Computed values

Formula; Space group; Case; Theory; Remark; Result; experimental value
A15 IrV3; -; -; OFR2; -; DOS near EF (about ±0.4 eV) 0.760 states/eV per atom; -
Co3RuNb2; R-3m, No. 166; -; PBEsol; -; formation enthalpy -0.2 eV atom⁻¹; -
Co4LiGaGe2; P4/nmm; 2 + 2 superlattice; r²SCAN; doubtful; cell volume per atom 11 Å^3/atom; -
Cu4MoNbTi6; Pmmm, No. 47; m/n superlattice, m = 2, n = 2; PBEsol; -; formation enthalpy -0.1 eV atom⁻¹; -
U2AsPS2; P4/nmm; 1 + 1 superlattice; HSE06; -; "DOS near EF (about ±0.4 eV) 0.359 states/eV per atom; spin polarization near the Fermi level 40.46 %; maximum local spin moment 2.239 μB"; -
Ga4LaCa; F-43m, No. 216; -; TM; -; DOS near EF (about ±0.4 eV) 0.539 states/eV per atom; -
CoNi3Al2; Cm; -; r²SCAN; doubtful: it includes the strain energy of another functional's geometry; formation enthalpy -0.3 eV atom⁻¹; -
ordered Cs2.5K0.5Sb; P-6m2, No. 187; -; PET-OMat-S (machine-learned potential); -; cell volume per atom 55 Å^3/atom; -
AuNiIr3; P2/m, No. 10; m/n superlattice, m = 1, n = 1; r²SCAN; -; "DOS near EF (about ±0.4 eV) 1.037 states/eV per atom; spin polarization near the Fermi level -17.14 %; maximum local spin moment 0.810 μB"; -
ordered Si0.5Ge0.5; P2_1, No. 4; m/n superlattice, m = 4, n = 4; PBEsol; -; cell volume per atom 19 Å^3/atom; -
AlCu2B2; Cmmm, No. 65; -; PET-OMat-S (machine-learned potential); -; cell volume per atom 11 Å^3/atom; -
GaAlTeSSe; Pc, No. 7; m/n superlattice, m = 2, n = 2; HSE06; -; "calculated density 3.854 g cm⁻³; mean nearest-neighbour distance 2.378 Å; lattice parameter along the a axis 8.112 Å; lattice constant b 9.860 Å; cell parameter along the c axis 7.257 Å; lattice angle β of the conventional cell 95.26 °"; -
BiEr2Se; R-3m, No. 166; -; r²SCAN; doubtful: the cells may be in different spin or electronic states, so their differences needn't come from the stated change; "DOS near EF (about ±0.4 eV) 2.036 states/eV per atom; spin polarization near the Fermi level -89.02 %; maximum local spin moment 2.699 μB"; -
VGa2PO8; P-4, No. 81; m/n superlattice, m = 2, n = 2; r²SCAN; -; median ħω of optical transitions 8.636 eV; -
Ti4Cd2SiC; P2/c, No. 13; m/n superlattice, m = 2, n = 2; PBEsol; -; cell volume per atom 16 Å^3/atom; -
Pt2TiSc3; P4/mmm, No. 123; -; TM; doubtful: it includes the strain energy of another functional's geometry; formation enthalpy -0.7 eV atom⁻¹; -
Ag2Pd2Rh2ZrHf; Pmmm, No. 47; m/n superlattice, m = 1, n = 1; r²SCAN; -; "optical reflectance for 589 nm light 60.35 %; index of refraction at 589 nm 5.680; extinction coefficient k at 589 nm 3.561; index of refraction at 193 nm 1.157; extinction coefficient k at 193 nm 1.994"; -
BiSbNb2O8; Cm, No. 8; m/n superlattice, m = 1, n = 1; M06; -; "strong-absorption onset (α = 10 μm⁻¹) 4.748 eV; optical reflectance for 589 nm light 15.65 %; index of refraction at 589 nm 2.309; extinction coefficient k at 589 nm 0.000; index of refraction at 193 nm 2.860; extinction coefficient k at 193 nm 1.178"; -
Pd3CuAgSb; Pmmm; 1 + 1 superlattice; HSE06; -; DOS near EF (about ±0.4 eV) 0.322 states/eV per atom; -
rock-salt calcium oxide; -; -; AM05; -; cell volume per atom 14 Å^3/atom; volume 13.97 Å³/atom (293 K, diffraction)
ScCdMgN; P2/m, No. 10; m/n superlattice, m = 3, n = 3; LDA; doubtful: it includes the strain energy of another functional's geometry; formation enthalpy -0.2 eV atom⁻¹; -
MnSeS; P3m1, No. 156; m/n superlattice, m = 1, n = 1; rev-vdW-DF2; -; cell volume per atom 18 Å^3/atom; -
ordered Mo0.5W0.5Pt2; Pmmm, No. 47; m/n superlattice, m = 1, n = 1; OFR2; doubtful: it includes the strain energy of another functional's geometry; formation enthalpy -0.4 eV atom⁻¹; -
InRu2W; Fm-3m, No. 225; -; PBEsol; -; cell volume per atom 15 Å^3/atom; -
InGaAs2; P3m1; 1 + 1 superlattice; MACE-MPA-0+D3(BJ) (machine-learned potential); -; bulk elastic modulus 58 GPa; -
HfZrB4; P6/mmm; 2 + 2 superlattice; r²SCAN; -; cell volume per atom 10 Å^3/atom; -
Ni6PtMn; P4/mmm, No. 123; m/n superlattice, m = 1, n = 1; PBEsol; -; cell volume per atom 11 Å^3/atom; -
HfZrNi2Au2Al2; P3m1; 1 + 1 superlattice; PET-OMat-S (machine-learned potential); -; bulk elastic modulus 140 GPa; -
Al3Ni2CoPtRu; R3m, No. 160; m/n superlattice, m = 1, n = 1; r²SCAN; -; "DOS near EF (about ±0.4 eV) 0.684 states/eV per atom; spin polarization near the Fermi level -33.15 %; maximum local spin moment 1.960 μB"; -
Ir2Ti; C2/m, No. 12; -; MACE-MPA-0 (machine-learned potential); -; bulk elastic modulus 270 GPa; -
CoMoTi2; P4/mmm, No. 123; -; r²SCAN; doubtful: it includes the strain energy of another functional's geometry; formation enthalpy -0.2 eV atom⁻¹; -
Ge4N4SO; Cm, No. 8; -; r²SCAN; -; cell volume per atom 15 Å^3/atom; -